When Mn4FeGa (space group C2/m) is calculated with optPBE-vdW (remark: doubtful), the DOS within ~0.2 eV of E_F is 0.951 states/eV per atom, the DOS spin polarization near E_F is -7.75 % and the maximum site-projected spin moment is 1.938 μ_B.

We ran MEAM (force field) on Mg2Y3 (space group P4/mmm) and found that its minimum optical phonon frequency ω_min at the Γ point (imaginary modes negative) is 45.73 1/cm.

We ran SOGGA on Sc2SbBi (space group R-3m) and found that its DOS within ~0.2 eV of E_F is 0.202 states/eV per atom and its mean Fermi velocity ⟨v_F⟩ is 6.773 10⁵ m/s.

We ran WC on Ni6SiSb (space group P4/mmm) (remark: doubtful: it includes the strain energy of another functional's geometry) and found that its enthalpy of formation is -0.30 eV atom⁻¹.

We ran SOGGA11 on MnNi2Bi (space group P4/mmm) and found that its DOS within ~0.4 eV of E_F is 0.864 states/eV per atom and its maximum site-projected spin moment is 3.479 μ_B.

When AgCu3Al6 (space group P3m1) is calculated with PBEsol, the enthalpy of formation is -0.11 eV atom⁻¹.

We ran PBEsol on Y3PdNiCuSi3 (space group P-6) (+2.4% biaxial strain in the (0001) plane, other dimensions held) and found that its calculated band gap is 0.00 eV.

When Cr2Se2ClI (space group Pmm2) is calculated with HSE06, the maximum site-projected spin moment is 3.141 μ_B.

We ran PBEsol on BaLi4Sb2 (space group R-3m) and found that its enthalpy of formation is -0.79 eV atom⁻¹.

We ran r2SCAN+D3(BJ) on Mg2GeO4 (space group Fd-3m) (at 2.5 GPa) and found that its average volume per atom is 9.8 A^3/atom. When Mg2GeO4 (Fd-3m) at ambient pressure is measured, the volume is 10.01 Å³/atom (diffraction).

When Cr6AgSe8 (space group R-3) is calculated with r2SCAN, the bulk elastic modulus is 60 GPa.

When AgNaAl2Te4 (space group I-4) is calculated with PET-OMat-S (machine-learned potential), the minimum optical phonon frequency ω_min at the Γ point (imaginary modes negative) is 27.80 1/cm.

When SnZnSSe (space group P3m1) (+3% biaxial strain in the (0001) plane) is calculated with TASK, the hole effective mass (harmonic mean over directions) is 0.516 m_0.

When Ba4Ga (space group I4/m) is calculated with TM, the DOS within ~0.2 eV of E_F is 0.906 states/eV per atom.

When V3NbAl2N2 (space group P3m1) (+1.5% biaxial strain in the (11-20) plane) is calculated with PBEsol, the DOS within ~0.2 eV of E_F is 0.627 states/eV per atom, the E_strain is 6.693 meV atom⁻¹ and the avg. in-plane stress (+ = tension) is 5.822 GPa.

We ran r2SCAN on MgGeZnSe3 (space group P3m1) (on the lattice of MgSnZnSe3) and found that its avg. NN distance at the Ge site (6 neighbors) is 2.873 Å.

When RbAgF6 (space group R-3m) is calculated with LDA, the hole effective mass (harmonic mean over directions) is 4.091 m_0.

When HfGeW2Si2 (space group Amm2) is calculated with r2SCAN, the DOS within ~0.2 eV of E_F is 0.395 states/eV per atom.

We ran LDA on Pb2H7NS (space group Cc) (remark: doubtful: it includes the strain energy of another functional's geometry) and found that its enthalpy of formation is -0.15 eV atom⁻¹.

When Al6P3AsSb2 (space group P3m1) is calculated with r2SCANh, the calculated band gap is 1.02 eV.

When wurtzite indium phosphide (space group P63mc) (-0.8% biaxial strain in the (10-10) plane) is calculated with PBEsol, the average volume per atom is 25.1 A^3/atom. Experimentally, unstrained InP (F-43m) has a volume of 25.03 Å³/atom (diffraction).

We ran HISS on LaY2O4 (space group Cmcm) (+0.75% biaxial strain in the (001) plane) (remark: doubtful: the average over energy may be far from the value at the Fermi level itself, and can even change the other way) and found that its DOS within ~0.4 eV of E_F is 0.131 states/eV per atom.

When indium(I) bromide (InBr) (space group Cmcm) (-4.5% biaxial strain in the (010) plane) is calculated with LDA (remark: without LO-TO splitting), the highest-frequency Γ mode without LO–TO splitting is 103 1/cm.

We ran AM05 on In3GaN2As2 (space group Cm) and found that its calculated band gap is 0.00 eV.

When MgTiAg4 (space group Cmmm) (-0.75% uniaxial strain along [100]) is calculated with PBEsol, the average volume per atom is 16.6 A^3/atom.

We ran r2SCAN on Fe3PtPdNi7 (space group Pmm2) and found that its magnetic moment per atom is 1.30 μ_B/atom.

We ran MACE-MPA-0 (machine-learned potential) on Nb2VN3 (space group Cm) (+2.4% uniaxial strain along [100], other dimensions held) and found that its E_strain is 7.767 meV atom⁻¹ and its uniaxial tensile stress (negative in compression) is 9.931 GPa.

When MnIr3Al2 (space group P4/mmm) is calculated with PBEsol (remark: not the ground state), the average volume per atom is 13.5 A^3/atom.

When MgZr2Pt9 (space group P4/mmm) is calculated with HSEsol, the average volume per atom is 15.4 A^3/atom.

When PuGa (space group I4/mmm) is calculated with PBEsol+D3(BJ)-ATM (remark: doubtful: it relaxed to a cell whose proportions differ from the given one's by over 8%), the DOS within ~0.4 eV of E_F is 1.859 states/eV per atom, the DOS spin polarization near E_F is 59.79 % and the maximum site-projected spin moment is 4.630 μ_B.

When ZrFeCo4 (space group F-43m) (-3.6% biaxial strain in the (001) plane) is calculated with LDA, the DOS within ~0.2 eV of E_F is 1.195 states/eV per atom, the DOS spin polarization near E_F is -49.04 %, the maximum site-projected spin moment is 2.667 μ_B, the spin-orbit-induced magnetic anisotropy energy (positive for an easy axis) is 0.023 meV atom⁻¹, the magnetocrystalline anisotropy energy density (positive for an easy axis) is 0.322 MJ/m³ and the orbital moment m_orb of the most strongly magnetic element is 0.070 μ_B.

We ran optB88-vdW on GeH4 (space group I-43m) (at 1 GPa) and found that its average volume per atom is 12.4 A^3/atom.